Simulation summary

[LDA] hexagonal NiPt (space group P-6m2, no. 187), +2.4% uniaxial strain along [0001]: DOS within ~0.2 eV of EF = 1.767 states/eV per atom, ⟨vF⟩ = 2.462 10⁵ m/s, spin polarization around the Fermi energy = -72.65 %, largest atomic spin magnetic moment = 0.760 μ_B, longitudinal stress in uniaxial tension (+) or compression (−) = 6.474 GPa; vs expt.: unstrained Ni0.5Pt0.5 (alloy, Fm-3m): ordered moment 0.28 μB (for Ni, magnetic diffuse neutron scattering)
[GGA-PBEsol] tetragonal MoPt (space group P4/mmm, no. 123): DOS within ~0.2 eV of EF = 0.876 states/eV per atom, ⟨vF⟩ = 4.503 10⁵ m/s